r2SCAN meta-GGA gives IrSc3Zn2 (P-3m1) a theoretical band gap of 0.00 eV.

r2SCAN meta-GGA gives BCaNi4 (P6/mmm) a net spin moment of 0.00 μB per atom.

r2SCAN meta-GGA gives O8V2Zn3 (Cmce) a formation energy per atom of -2.16 eV/atom.

HSE06 hybrid DFT gives ordered ZnSe0.8S0.2 (R3m) a theoretical smallest direct band-gap energy Eg,dir of 2.51 eV. As measured, ZnSe0.8S0.2 (P63mc) has a band gap of 2.84 eV (nanostructure, UV-vis absorption edge).

r2SCANh gives Ba2Bi2O2Te3 (C2/m) a formation energy per atom of -1.57 eV/atom.

DFT (PBEsol) gives N4Ta2Y (Cmcm) a 300 K nanowire resistivity for a square cross section 8 nm on a side of 76.5 uOhm cm.

r2SCAN meta-GGA gives B2CPd2Y (I4/mmm) a mean atomic volume of 12.7 Å³/atom.

r2SCAN+rVV10 predicts that shandite Rh3Sn2S2 (R-3m) (remark: the magnetic order is undecided) has a net spin moment of 0.07 μB per atom.

r2SCAN+rVV10 gives Co2ZnZr2 (P4/mbm) a formation energy per atom of -0.23 eV/atom.

r2SCAN meta-GGA predicts that Mg3MnS4 (P-43m) has a net spin moment of 0.00 μB per atom.

r2SCAN, from the optical spectrum gives Ag2Pd5Sb (I4/mmm) a Drude plasma frequency of 4.53 eV.

r2SCAN+rVV10 gives AcHgTl (P63mc) a formation energy per atom of -0.57 eV/atom.

Boltzmann equation in PET-MAD, on a structure that the potential relaxed and DFT didn't predicts that calcium-ferrite-type CaCo2O4 (temperature: 300, grain: 20) has an off-diagonal share of the lattice thermal conductivity at 300 K in an MLIP-based BTE calculation of 2.00 %, a relative contribution of four-phonon processes to the scattering of heat-carrying modes at 300 K, from the Boltzmann transport equation with a machine-learned potential of 3.0 %, a phonon mean free path at which the normalized cumulative κL reaches 0.5 (BTE with an MLFF, T = 300 K) of 65.1 nm, an a-axis lattice thermal conductivity at 300 K (BTE, machine-learned potential) of 16.99 W/(m K), a bb component of the lattice thermal conductivity tensor at 300 K (BTE with MLIP force constants) of 47.32 W/(m K) and a c-axis lattice thermal conductivity at 300 K from the Boltzmann transport equation with a machine-learned potential of 19.88 W/(m K).

r2SCAN+rVV10 predicts that the (101) surface of MoF6 (Pnma) has an E_surf of 0.13 J/m².

r2SCAN meta-GGA predicts that Mo2NiB2 (Immm) has a formation energy per atom of -0.50 eV/atom.

r2SCAN meta-GGA gives a (130)-oriented CaCuIn2 surface (Cmcm) an E_surf of 0.78 J/m².